Computed values

According to Hartree-Fock, monoclinic Ga3SbSe2Te4 [No. 6] has a computed band gap of 5.40 eV.

At the rev-vdW-DF2 level, monoclinic VPtSe4 [No. 12] shows a computed band gap of 0.00 eV.

At the mBEEF level, orthorhombic CsMg3CdP3 [No. 25] shows a computed band gap of 1.95 eV.

At the AK13 level, orthorhombic CaZn2O3 [No. 71] shows a computed band gap of 2.36 eV.

At the HSE06+D3(BJ) level, TiW3S7Te [P3m1] shows a computed band gap of 0.00 eV.

According to N12-SX, NiHf [R-3m] has a computed band gap of 0.00 eV.

According to HISS, tetragonal TiB (titanium monoboride) [No. 141] has a computed band gap of 0.00 eV. As measured, TiB (Pnma) has a band gap of 0 eV (a metal, no gap).

At the HSE level, tetragonal NbMo2O6 [No. 136] shows a computed band gap of 0.00 eV.

According to HSE, orthorhombic Sr2Ta2O7 (strontium pyrotantalate) [No. 36] (uniaxially strained by +1.5% along [010]) has a computed band gap of 4.37 eV. In the lab, unstrained Sr2Ta2O7 (Cmcm) shows a band gap of 4.6 eV.

According to HSE, CsH [Pm-3m] (+1% biaxial strain in the (111) plane) has a computed band gap of 3.59 eV. In experiments on CsH (Fm-3m), the band gap is 4.4 eV (at zero pressure).

According to GGA-PBEsol, tetragonal SrZnBiF [No. 129] (+1.5% biaxial strain parallel to (001)) has a computed band gap of 0.00 eV.

At the HSE level, rhombohedral GaBAs2 [No. 160] (at the lattice parameters of InBAs2) shows a computed band gap of 0.68 eV.

At the r2SCAN+D4+SOC level, triclinic Al5GaN5As [No. 1] shows a computed band gap of 1.38 eV.

According to MGGAC, FeTlAl [I4mm] (on the lattice of FeGeAl) (remark: doubtful: so small a gap may close between the k-points) has a computed band gap of 0.06 eV.

According to vdW-DF2, orthorhombic CaCuO2 [No. 65] has a computed band gap of 0.00 eV. As measured, CaCuO2 (P4/mmm) has a band gap of 1.5 eV.

At the WC level, tetragonal Pb2LiCuS2F2 [No. 115] (-3.6% biaxial strain parallel to (001)) shows a computed band gap of 1.01 eV.

According to rev-vdW-DF2, trigonal ordered Ba0.5Sr0.5RhO3 [No. 156] has a computed band gap of 0.00 eV.

At the LDA level, rhombohedral ordered In0.25Ga0.75Ni [No. 166] shows a computed band gap of 0.00 eV.

At the HSE level, trigonal ZrHfGaC [No. 156] shows a computed band gap of 0.00 eV.

At the HSE06+D3 level, monoclinic Si2H2Cl4 [No. 14] shows a computed band gap of 5.85 eV.

At the HSE level, rhombohedral HfZn3Ga3 [No. 166] ((0001)-plane biaxial strain: -1.5%, cell clamped out of plane) shows a computed band gap of 0.00 eV.

According to HSE, orthorhombic Li3TaNb2Co3Al3 [No. 44] (Imm2 ordering, 100% unlike pairs) has a computed band gap of 1.12 eV.

According to HSE, NaAuS2 [Cmcm] has a computed band gap of 1.34 eV.

According to HSE, Hf3TiO8 [Pmmm] has a computed band gap of 3.08 eV.

At the PBEsol+DMFT level, hexagonal TiWInC [No. 186] shows a computed band gap of 0.00 eV.

At the r²SCAN level, ZrTa3O6 [R-3] shows a computed band gap of 1.30 eV.

According to r2SCAN0, trigonal Ba2CaSe3 [No. 164] has a computed band gap of 3.67 eV.

At the r²SCAN level, tetragonal IrCo2Pt2 [No. 85] (at the lattice parameters of IrCo2Ni2) shows a computed band gap of 0.00 eV.

At the HSE level, tetragonal Al4Co5 [No. 139] (at the lattice parameters of Fe4Co5) shows a computed band gap of 0.00 eV.

According to LDA (VWN), trigonal Mo4W5 [No. 164] has a computed band gap of 0.00 eV.

According to HISS, tetragonal SrLaRu2Ge2 [No. 99] (+2.25% [100]/[001] shear strain) has a computed band gap of 0.00 eV.

According to SG4, tetragonal Nb2Mo5 [No. 139] has a computed band gap of 0.00 eV.